Computed values

| crystal | symmetry | case | theory | remark | result | measured |
|---|---|---|---|---|---|---|
| orthorhombic B3Si | Imma, #74 | Au at the Si position (Au_{Si}) (site 1 of 2), 1 in every 16 substituted | r²SCAN+rVV10 | - | calculated max. energy gap near EF 1.212 eV; calculated E_LUMO − E_HOMO 0.000 eV | undoped B3Si (Imma): band gap 2.0 eV (diffuse reflectance) |
| MgRuO4 | - | film, in (001) orientation,, about 10 Å thick, orientation given in the ordered crystal's axes, with selenium in place of the outermost oxygen | BLYP | doubtful: the cells may be in different spin or electronic states, so their differences needn't come from the stated change | D(E) averaged from about 0.2 eV below to about 0.2 eV above EF 0.488 states/eV per atom | - |
| rhombohedral Ba3NiO4 | R-3c, #167 | Ge at the Ni position (Ge_{Ni}), 1 in every 4 substituted | DFT-HSE06 | - | energy of substitution -0.61 eV | - |
| MoSi2-type Ti2Pd | I4/mmm, #139 | - | DFT-r2SCAN | - | ΔEf -0.47 eV per atom | - |
| rhombohedral InAl3PAs3(11-20) slab | R3m, #160 | 6.1 Å slab | DFT-HSE06 | - | E_surf 0.82 J m⁻² | - |
| clinopyroxene MgGeO3 | C2/c | - | DD-PBE0 | - | calculated max. energy gap near EF 5.988 eV; calculated E_LUMO − E_HOMO 5.988 eV | MgGeO3 (Pbca): optical gap 5.68 eV (polycrystal, 295 K, diffuse reflectance) |
| tetragonal Cs2PdH2 | I4/mmm, #139 | Rb at the Cs position (Rb_{Cs}), 1 in every 10 substituted | optB88-vdW | doubtful: it includes the strain energy of another functional's geometry | energy of substitution 0.07 eV | - |
| Au6AgSn8 | R-3 | - | DFT-r2SCAN | - | D(E) averaged from about 0.4 eV below to about 0.4 eV above EF 0.383 states/eV per atom | - |
| monoclinic MoReS4 | C2/m, #12 | - | r²SCAN+D3(BJ) | - | atomic volume 18.4 Å3/atom | - |
| Mg2ZnSi | Amm2 | (010) surface, 7.8 Å film | DFT-PBEsol | - | vacuum work function 4.06 eV | - |
| Ga3Al2As3Sb2 | Cm | - | DFT-PBEsol | - | longitudinal sound speed in the polycrystalline material 4.777 km s⁻¹; transverse wave speed cT in a polycrystalline solid 2.734 km s⁻¹; Debye temperature from elastic wave velocities 309.2 K | - |
| K2PtCl6-type rubidium hexachlorotitanate(IV) | - | - | DFT-r2SCAN | - | shear modulus (VRH average) 8.43 GPa; aggregate Young's modulus Y (VRH) 21.42 GPa; elastic constant C11 23.32 GPa; elastic constant C12 11.67 GPa; elastic constant C44 10.81 GPa; Poisson's ratio (Hill) 0.270 | - |